Calculated properties

HSE06+D3 predicts that orthorhombic silicon disulfide has a longest distance from Si to its first shell of neighbours of 2.126 Å. vdW-DF gives full-Heusler NbFe2Al (Fm-3m) (biaxially strained by +1% in the (110) plane) an energy relative to the unstrained cell of 2.986 meV/atom and a mean in-plane stress, positive in tension of 3.558 GPa. r²SCAN predicts that TiRuSi (P-62m) (lattice fixed to that of TiCoSi) has a density of states within about 0.2 eV of the Fermi level of 0.491 states/eV per atom. HSE predicts that SbTe (I4/mmm) has a density of states within about 0.2 eV of the Fermi level of 0.310 states/eV per atom and a mean Fermi velocity of 13.19 10⁵ m/s. HSE predicts that Mn2FeCo (Pmm2) (pressure: 4 GPa) has a calculated band gap of 0.00 eV. DD-PBE0 gives InGa2P2Sb (Imm2) (-2.25% uniaxial strain along [010]) a calculated band gap of 0.62 eV. GGA-PBEsol predicts that Cd5S3SeTe (Imm2) (remark: without LO-TO splitting) has a top optical phonon of 269 cm-1. PET-OMat-S (machine-learned potential) predicts that In2Ga2AlSb5 (I-4m2) has a volume of 32.6 Å³/atom. r²SCAN+D3(BJ) gives Mg3ZnSn2O8 (R-3m) a calculated band gap of 1.94 eV. GGA-PBEsol gives ZrAuAl5 (P4/mmm) (remark: without LO-TO splitting) a top optical phonon of 316 cm-1. vdW-DF-cx predicts that VMo6 (R-3m) has a density of states within about 0.2 eV of the Fermi level of 0.529 states/eV per atom. GGA-PBEsol gives Ti2Ge5C7 (R3m) (biaxially strained by +2.4% in the (0001) plane) a volume of 12.7 Å³/atom. r²SCAN+rVV10 gives TiNi4Pt (F-43m) (remark: doubtful: it includes the strain energy of another functional's geometry) an energy of formation of -0.40 eV/atom. GGA-PBEsol predicts that Zr2MgAl (Cmmm) (lattice fixed to that of Zr2ZnAl) has a density of states within about 0.2 eV of the Fermi level of 0.805 states/eV per atom, a Drude plasma energy (mean over directions) of 4.210 eV and a resistivity times mean free path, ρλ (mean over directions) of 11.62 10⁻¹⁶ Ω m². r²SCAN gives VTiGe (P-62m) a calculated band gap of 0.00 eV. PET-MAD-S 1.6 (machine-learned potential) gives Sr2PdPtH8 (C2/m) a lowest optical phonon at the zone centre (negative if imaginary) of 63.23 cm⁻¹. r²SCAN gives PtAu5 (Cmmm) (-3.6% biaxial strain in the (100) plane, other dimensions held) a mean distance to the nearest neighbour of 2.753 Å, a shortest distance from Au to its first shell of neighbours of 2.750 Å and a longest distance from Au to its first shell of neighbours of 2.871 Å. r²SCAN gives Sc3InN4 (Cmmm) a lowest optical phonon at the zone centre (negative if imaginary) of 139.7 cm⁻¹, a mean lattice thermal conductivity at 300 K of 16.02 W/(m K) and a mean lattice thermal conductivity at 300 K with a single isotope of each element of 16.03 W/(m K). HSEsol+SOC predicts that Rh3Ga (Pm-3m) has a calculated band gap of 0.00 eV. PET-OMat-S (machine-learned potential) predicts that ScRhPt2 (P4/mmm) (-2% [100] uniaxial strain) has a volume of 15.6 Å³/atom. r²SCAN gives Ga7P2As2Sb3 (I-4m2) an energy of formation of -0.32 eV/atom. MACE-MPA-0 (machine-learned potential) gives AgAl6 (C2/m) a volume of 16.6 Å³/atom. r²SCAN predicts that YTiNi4Ga2 (P-6m2) has a resistivity from phonons at 300 K (in the basal plane) of 25.44 μΩ cm, a resistivity from phonons at 300 K (along c) of 74.25 μΩ cm, an electron-phonon coupling constant λ of 0.477 and an electrons' mean free path at 300 K of 4.174 nm. r²SCANh gives Cs2TlVSe4 (I-42m) (-0.75% uniaxial strain along [110]) a calculated band gap of 2.50 eV. GGA-PBEsol predicts that La2AgAl7 (P4mm) has a phonon-limited resistivity at 300 K of 38.9 μΩ cm. r²SCAN gives CaSe2 (C2/c) a calculated smallest direct gap of 0.672 eV. r²SCAN+D4 gives K2CuBi (Cmcm) a mean electron mass of 0.22 m_e. GGA-PBEsol predicts that MgLu2SiO6 (R-3) (remark: without LO-TO splitting) has a top optical phonon of 758 cm-1. HSE predicts that YRhTe (F-43m) (remark: doubtful: it includes the strain energy of another functional's geometry) has an energy of formation of -1.43 eV/atom. DFT-LDA gives Ta2ZrMoP4 (P3m1) a volume of 15.5 Å³/atom. r²SCAN predicts that AgInSTe (Cc) has a mean electron mass of 0.09 m_e. Experiment gives CaPtO3 (Cmcm) a volume of 11.40 Å³/atom (diffraction). r²SCAN+D3(BJ)-ATM gives post-perovskite CaPtO3 a volume of 11.3 Å³/atom.